At the HSE06+D3(BJ) level, Hf2WS2Se4 (Cm) shows a calculated energy gap of 0.00 eV.
At the r2SCAN+D3(BJ) level, ZrW2MoSe3S5 (Pm) (+1% uniaxial strain along [100]) shows an a-axis lattice constant of 5.811 Å, a unit cell dimension b of 3.286 Å, a lattice parameter c of 12.60 Å, a ρ_calc of 6.574 g cm⁻³, a mean NN distance of 2.458 Å and a shortest Zr–neighbor distance in the first coordination shell of 2.482 Å.
According to r2SCAN, Ga6NP5 (#156) (+0.5% biaxial strain in the (0001) plane) has a calculated energy gap of 0.00 eV.
According to HISS, Ca4SbBr5 (#12) (+1.5% uniaxial strain along [010]) has a calculated minimum vertical band gap of 2.571 eV.
At the PBEsol level, Sc5Sb4S (#139) shows a bulk elastic modulus of 75 GPa.
According to PBEsol, PtCuPTe2 (#36) has a bulk elastic modulus of 103 GPa.
At the PBEsol level, NbPt8 (#139) shows an atomic volume of 15.1 Å^3/atom.
According to SCAN+rVV10, GdZnSi (#187) has an electronic DOS in a window of about ±0.2 eV centered on the Fermi energy of 0.358 states/eV per atom, a mean Fermi speed of 5.498 10⁵ m/s, a DOS spin polarization near EF of -15.02 % and a largest on-site spin moment of 6.997 μB.
At the r2SCAN level, Al4B3As7 (#44) shows a ΔEf of -0.23 eV per atom.
According to r2SCAN, Pb2MgSnS4 (Pmm2) has an atomic volume of 23.9 Å^3/atom.
According to PBEsol, C40 CrSi2 (P6222) (+1% uniaxial strain along [0001], other dimensions held) (remark: without LO-TO splitting) has a top zone-centre optical mode of 474 1/cm. Experimentally, CrSi2 (P6222) has a highest zone-centre phonon of 456 cm⁻¹ (the highest Raman-active mode, at 295 K, by Raman spectroscopy, on a single crystal).
At the LDA level, SnAsO4 (#119) shows an electronic DOS in a window of about ±0.2 eV centered on the Fermi energy of 0.146 states/eV per atom.
According to vdW-DF-cx, Cu2Al3 (#164) (+2.4% uniaxial strain along [1-100]) has a calculated energy gap of 0.00 eV.
At the HSEsol level, Ti2MnPt2CuAl2 (#115) shows an atomic volume of 13.6 Å^3/atom.
According to LDA, romarchite (stannous oxide) has an electronic DOS in a window of about ±0.2 eV centered on the Fermi energy of 0.067 states/eV per atom.
At the GFN1-xTB (tight binding) level, In4AlP4As (#160) (+1% biaxial strain in the (11-20) plane) shows a strain energy of 1.694 meV atom⁻¹ and a mean in-plane stress σ∥ (positive = tensile) of 1.066 GPa.